Computed values

| formula | space group | system | method | calculated energy band gap [eV] | lab value |
|---|---|---|---|---|---|
| hafnium tin selenide (HfSnSe4) | P-3m1 | at the lattice parameters of HfSnS4 | HSE06 | 0.41 | - |
| gallium aluminum phosphide (Ga2AlP3) | P3m1 | +2.4% axial strain in the [1-100] direction | r2SCAN | 1.74 | - |
| WMoS4 | Pm | - | HSE03 | 1.22 | WMoS4 (alloy, P63/mmc): band gap = 1.4 eV (photoluminescence at ambient conditions) |
| Zr3GeO8 | I-42m | - | r2SCAN+rVV10 | 4.52 | - |
| InAlSbAs | Pmm2 | - | HSE06 | 0.73 | - |
| alpha-CuInSe2 | - | +2.4% strain along [110], no Poisson relaxation | HSE06 | 0.67 | unstrained CuInSe2 (chalcopyrite, I-42d): band gap = 1.02 eV |
| Al2Si2O7 | C2/c | - | revPBE | 5.41 | - |
| Ge2STe | Cm | - | PBEsol | 0.43 | - |
| Pb4S2SeTe | Pmm2 | - | PBEsol | 0.20 | - |
| 2H-LiNbS2 | - | - | PW91 | 0.71 | - |
| PbMgSSe | P4/mmm | - | rSCAN | 0.00 | - |
| Al3BP4 | R3m | at the lattice parameters of Al3BAs4 | PBEsol | 0.94 | - |